DFT (PBEsol) run on Si (C2/m) finished: unit-cell parameter a = 13.80 Å, unit-cell parameter b = 3.846 Å, unit cell dimension c = 6.324 Å, ρ = 2.239 g/cc, mean distance to the closest neighbouring atom = 2.337 Å, conventional unit-cell parameter β = 96.73 °; vs experimental value: Si (cubic, Fd-3m): density = 2.33 g/cm³ (298 K)
DFT (PBE) run on GaAlO3 (R3c), +1.5% biaxial strain in the (0001) plane finished: calculated band gap E_g = 3.7 eV; vs experimental value: GaAlO3 (alloy, R-3c): band gap = 6.45 eV (film, XPS energy-loss onset)
r2SCAN meta-GGA run on Ti3V3C4 (P3m1, #156) finished: magnetization M = 0.2 μ_B/atom
DFT-LDA run on HfPd3 (R-3m, #166) (remark: doubtful: it includes the strain energy of another functional's geometry) finished: ΔE_f = -0.9 eV/atom; vs experimental value: HfPd3 (P63/mmc): formation enthalpy = -354 kJ/mol
r2SCAN meta-GGA run on SnZnO2 (P4mm) finished: effective mass of electrons = 0.52 m_e
DFT (PBEsol) run on Sn2CGe (Pmn2_1, #31), under 1 GPa pressure finished: cell volume per atom = 21 Å³ per atom
optB88-vdW run on RuMn3Se8 (R-3, #148) (remark: doubtful: it includes the strain energy of another functional's geometry) finished: ΔE_f = -0.3 eV/atom
DFT (PBEsol) run on ordered CuMnAs0.5Sb0.5 (P4mm, #99), uniaxial [001] strain of +1.2% (remark: not the ground state) finished: cell volume per atom = 15 Å³ per atom